Computed values

compound & space group & case & functional & remark & result & measured \\
\hline
CdMgO6Zn4 & P3, trigonal & -1.5% biaxial strain in the (0001) plane & evGW@r²SCAN & - & calculated band gap 3.29 eV & - \\
GeHgLi2S2Se2 & Fmm2, orthorhombic & -1% biaxial strain in the (001) plane & evGW0@r²SCAN & - & calculated band gap 2.68 eV & - \\
Ba3FeO9Sn2 & P-3m1, trigonal & - & AM05 & - & volume per atom 13.6 Å3/atom & - \\
As2Cs3In3 & R-3m, rhombohedral & - & MACE-MPA-0 (machine-learned potential) & - & volume per atom 38.2 Å3/atom & - \\
CsVCl3 & P63/mmc & +1.5% biaxial strain in the (0001) plane & r²SCAN+rVV10 & doubtful: the run may have ended in a false, metastable or unconverged electronic or spin state & magnetization M 0.45 Bohr magnetons per atom & - \\
Al2Ir2MnPdTi2 & P-4m2, tetragonal & +0.8% biaxial strain in the (001) plane & PBEsol+DMFT & - & calculated band gap 0.00 eV & - \\
MgHg2Pb2Se5 & I-4m2 & - & hybrid DFT (HSE06) & - & calculated direct gap Eg,dir 1.402 eV & - \\
As4PY5 & Immm, orthorhombic & +1.6% biaxial strain in the (001) plane & DFT (r2SCAN) & - & density of states within about 0.2 eV of the Fermi energy 0.072 states/eV per atom; E_strained − E_unstrained 6.568 meV per atom; mean in-plane stress (negative in compression) 2.682 GPa & - \\
BBrO3Sr2 & P321, trigonal & - & DFT (r2SCAN) & doubtful: the cell is unstable against strain in DFT & elastic constant C11 -74.42 GPa; elastic constant C12 162.7 GPa; elastic constant C13 7.88 GPa; elastic constant C33 33.35 GPa; elastic constant C44 -76.41 GPa & - \\
elemental fluorine & Cmce, orthorhombic & - & QSGW & - & calculated band gap 12.28 eV & - \\
Li2RhGa & F-43m & +2.4% biaxial strain in the (001) plane & DFT (LDA) & doubtful & E_strained − E_unstrained 4.944 meV per atom & - \\
AlTaTi & P63/mmc, hexagonal & - & DFT (r2SCAN) & - & bulk modulus B 156 GPa & - \\
Pt7Sn & Fm-3m, cubic & - & LAK & - & density of states within about 0.2 eV of the Fermi energy 1.060 states/eV per atom & - \\
O4ScY & Cm, monoclinic & +0.5% biaxial strain in the (001) plane & rSCAN & - & effective mass of electrons 1.60 m_0 & - \\
4H-carborundum & - & - & hybrid DFT (HSE06) & - & a-axis length 3.071 Å; lattice parameter c 10.05 Å; ρ_calc 3.244 g/cm3; average nearest-neighbor distance 1.880 Å; shortest Si–neighbor distance in the first coordination shell 1.879 Å; maximum distance from Si to its first-shell neighbors 1.890 Å & a = 3.081, c = 10.085 Å (4H), density 3.19 g/cm³ (4-layer polytype, ceramic, sintered, mixed 4H/6H, powder with 0.22 wt% O) \\
Al3B3Sb4As2 & P3m1 & - & hybrid DFT (HSE06) & - & density of states within about 0.4 eV of the Fermi energy 0.036 states/eV per atom & - \\
As6Ga4In3Sb & R3m, rhombohedral & - & DFT (r2SCAN) & - & volume per atom 26.1 Å3/atom & - \\
MnTaV6 & Cmmm, orthorhombic & - & PET-OMat-S (machine-learned potential) & - & E_form -0.04 eV atom⁻¹ & - \\
lanthanum diselenide & Pma2, orthorhombic & - & hybrid DFT (HSE06) & - & calculated band gap 0.64 eV & LaSe2 (P21/c): band gap 1.06 eV (film, optical transmission) \\
As6B4BiGa4Sb & Pm, monoclinic & - & PET-OMAD-S (machine-learned potential) & - & lowest ω_opt(Γ) (< 0 if imaginary) 45.87 cm⁻¹ & - \\
CrB-type GaLa & Cmcm, orthorhombic & - & DFT (r2SCAN) & - & E_form -0.69 eV atom⁻¹ & - \\
CuHfPd & I4mm, tetragonal & -1.5% biaxial strain in the (110) plane & DFT (r2SCAN) & - & strain component in the direction normal to (110) 0.904 % & - \\
Hg5Se3Te2 & Imm2, orthorhombic & at 1 GPa & Stillinger-Weber (force field) & - & volume per atom 29.7 Å3/atom & - \\
Mo3Se2Te6Ti & P3m1, trigonal & - & LAK & - & calculated band gap 0.00 eV & - \\
Ni3Sb4 & C2/m, monoclinic & at 5 GPa & PBEsol+DMFT & - & calculated band gap 0.00 eV & - \\
Ti2MoGe2Si4 & C222 & -1.5% biaxial strain in the (100) plane & PET-OMAD-S (machine-learned potential) & - & E_strained − E_unstrained 7.576 meV per atom; mean in-plane stress (negative in compression) -5.841 GPa & - \\
Ir3Sc4 & R-3m, rhombohedral & -0.5% uniaxial strain along [11-20] & hybrid DFT (HSE06) & - & calculated band gap 0.00 eV & - \\
TiPtS4 & P2/m & - & r²SCAN+D3(BJ) & doubtful & effective mass of electrons 0.51 m_0 & - \\
In2Ga2Bi2AsSb & C2 & - & DFT (LDA) & - & density of states within about 0.2 eV of the Fermi energy 0.057 states/eV per atom & - \\
Cd4S2SeTe & P3m1 & - & MACE-MPA-0 (machine-learned potential) & - & bulk modulus B 41 GPa & - \\
BBe2HO3 & R-3c, rhombohedral & -3% biaxial strain in the (0001) plane & PET-OMat-S+D3(BJ) (machine-learned potential) & - & volume per atom 9.2 Å3/atom & - \\
HfSeH2 & R3m & - & hybrid DFT (HSE06) & - & elastic constant C33 245.7 GPa; elastic constant C44 57.93 GPa; ν_VRH 0.223; longitudinal wave speed cL in a polycrystal 4.889 km/s; transverse sound velocity vt of the polycrystalline aggregate 2.919 km/s; Debye temperature from elastic constants 421.0 K & - \\